- ReSnS3Se (#156): rev-vdW-DF2 net magnetic moment 0.14 μB/atom
- Al10Co3PtRh (#6), biaxially strained by +2.25% in the (001) plane: DFT-PBEsol volume 16.0 Å³/atom
- Cr3NbC4 (#47): PET-OMat-S (machine-learned potential) lowest optical phonon at the zone centre (negative if imaginary) -78.89 cm⁻¹
- MgNaCsSe2 (#115): PET-OMat-S+D3(BJ) (machine-learned potential) volume 31.6 Å³/atom
- Heusler MnPd2Sb (Fm-3m), +0.8% uniaxial strain along [001]: DFT-PBEsol density 10.03 g/cm³, mean distance to the nearest neighbour 2.756 Å, shortest distance from Mn to its first shell of neighbours 2.756 Å, longest distance from Mn to its first shell of neighbours 2.756 Å, mean transverse strain -0.421 %
- ordered W0.25Mo0.75S2 (#187): rVV10 mean electron effective mass 0.68 m_e
- Sr2CuCrF9 (P21): PBE+U largest spin moment on one atom 2.900 μB
- cubic perovskite CsGeI3: rVV10+SOC volume 42.2 Å³/atom; vs observed: CsGeI3 (R3m): volume = 42.79 Å³/atom (293 K, diffraction)
- Pb2ZrHfO6 (I4mm): DFT-PBEsol formation energy -2.61 eV/atom
- SbVS4 (P-6m2): rVV10 density 3.990 g/cm³, mean distance to the nearest neighbour 2.555 Å, lattice constant a 3.433 Å, lattice constant c 12.27 Å, mean distance from the V site to its 6 nearest neighbours 2.452 Å
- HgCl (#221): r²SCAN+rVV10 volume 22.9 Å³/atom; vs observed: HgCl (I4/mmm): volume = 27.35 Å³/atom (diffraction)
- CaRb2H4 (#139): rVV10 mean electron effective mass 0.75 m_e